{"formula": "Mg2Cd2Se3Te", "sg": "Cm, #8", "xc": "r²SCAN", "calculated widest gap near the Fermi level [eV]": 1.593, "calculated gap between filled and empty levels [eV]": 1.593}
{"formula": "Cs2LuAgBr6", "sg": "Fm-3m, #225", "xc": "DD-RSH-CAM", "calculated widest gap near the Fermi level [eV]": 5.651, "calculated gap between filled and empty levels [eV]": 5.651}
{"formula": "LiSr3TaO6", "sg": "R-3c", "case": "neutral Li-on-Ta antisite, 44-atom cell", "xc": "r2SCAN+rVV10", "calculated widest gap near the Fermi level [eV]": 3.510, "calculated gap between filled and empty levels [eV]": 0.802}
{"formula": "scandium thiophosphate", "case": "free-standing 2D crystal", "xc": "GGA-PBEsol", "calculated widest gap near the Fermi level [eV]": 1.840, "calculated gap between filled and empty levels [eV]": 1.840}
{"formula": "dicadmium stannate", "sg": "Pbam, #55", "case": "Y_Cd center, 1 in 8", "xc": "HSE", "calculated widest gap near the Fermi level [eV]": 1.949, "calculated gap between filled and empty levels [eV]": 0.000}
{"formula": "Ge2Bi2Te5", "sg": "P1, #1", "xc": "HSE", "calculated widest gap near the Fermi level [eV]": 0.565, "calculated gap between filled and empty levels [eV]": 0.565}
{"formula": "Cs2NaLi3As2", "sg": "Pm", "case": "K substituting for Na, 1 in 4", "xc": "r²SCAN", "calculated widest gap near the Fermi level [eV]": 0.944, "calculated gap between filled and empty levels [eV]": 0.944}
{"formula": "olivine-type cobalt(III) phosphate", "xc": "r2SCANh", "remark": "not the ground state", "calculated widest gap near the Fermi level [eV]": 2.037, "calculated gap between filled and empty levels [eV]": 2.037, "largest spin moment on one atom [μB]": 3.181, "measured": "ordered moment = 3.1 μB (for Co, neutron powder diffraction)"}
{"formula": "rubidium copper trichloride", "sg": "C2/c, #15", "case": "Li_i^{0} center, 40-atom cell", "xc": "B1WC", "remark": "doubtful: the moment doesn't fit the electron count, so bands are partly filled on this k-mesh", "calculated widest gap near the Fermi level [eV]": 2.951, "calculated gap between filled and empty levels [eV]": 0.000, "net spin moment of the cell [μB]": 4, "largest spin moment on one atom [μB]": 0.575}
{"formula": "B20 RuGe", "sg": "P213", "case": "Cd substituting for Ru, 1 in 16", "xc": "HSE", "calculated widest gap near the Fermi level [eV]": 0.443, "calculated gap between filled and empty levels [eV]": 0.443, "measured": "undoped RuGe (B20 cubic, P213): band gap = 0.15 eV (ceramic, electrical resistivity)"}
{"formula": "silicon(IV) oxide", "sg": "P6322, #182", "case": "Mg_Si center, 25% Mg", "xc": "HSE", "calculated widest gap near the Fermi level [eV]": 5.330, "calculated gap between filled and empty levels [eV]": 0.000, "net spin moment of the cell [μB]": 2, "largest spin moment on one atom [μB]": 0.503, "measured": "undoped SiO2 (amorphous): band gap = 9.3 eV (photoconductivity)"}
{"formula": "KBaSb", "sg": "P31m, #157", "xc": "HSE", "calculated widest gap near the Fermi level [eV]": 1.209, "calculated gap between filled and empty levels [eV]": 1.209}